1. cesium manganese oxide (CsMnO₂) (Pbca): r2SCAN+U net moment 1.00 μB/atom
2. ZnSb2O6 (P42/mnm): hybrid DFT (HSE06) volume 11.3 Å³/atom; vs experiment: volume = 11.19 Å³/atom (diffraction)
3. ordered BiSb₀.₅As₀.₅ (R3m): r2SCAN+rVV10 net moment 0.00 μB/atom
4. Fe-Co-Pt compound Fe₈Co₃Pt (I4/mmm), start: PBEsol: G0W0@PBEsol lifetime of electrons at 2 eV by G0W0 from PBEsol 3.2 fs, inelastic mean free path of electrons at 2 eV by G0W0 from PBEsol 1.0 nm, lifetime of holes at 2 eV by G0W0 from PBEsol 4.7 fs, inelastic mean free path of holes at 2 eV by G0W0 from PBEsol 0.6 nm, inelastic mean free path of electrons at 5 eV by G0W0 from PBEsol 1.1 nm, ratio of majority to minority electrons' paths at 2 eV by G0W0 from PBEsol 29.6
5. Rb₈Ge₄Sb₄O₃S₁₃I₄ (P1), gap: HSE06, wavelength: 193, period: 100, width: 26, height: 150: r2SCAN+rVV10 with the gap of HSE06, with independent particles film's refractive index n at 193 nm 2.24, film's extinction coefficient k at 193 nm 1.18
6. lithium bismuth telluride (Li₃BiTe) (P4/nmm), spin-orbit: if heavy: Ziman's formula (on r2SCAN's electron-phonon coupling, with PBEsol's spin-orbit correction) rise of the phonon-limited resistivity with temperature at 300 K in r2SCAN, with any correction for spin-orbit coupling 0.345 % per K
7. GeSbTe (P3m1), temperature: 300, bands: hse06, carriers: electrons, doping: 19: AMSET without the carriers' screening of phonons (r2SCAN's bands fitted to HSE06's, with spin-orbit coupling) Seebeck coefficient with 10¹⁹ electrons per cm³ at 300 K by AMSET -201 μV/K, peak power factor with electrons at 300 K by AMSET along the best axis 77.9 μW/(cm K²), ratio of the best axis's peak power factor with electrons at 300 K by AMSET to the worst axis's at that doping 1.3
8. CuAuSiTe₃ (Cc), temperature: 600, bands: hse06, carriers: electrons, doping: 19: perturbation theory (r2SCAN) electronic permittivity, as AMSET was given it 14.9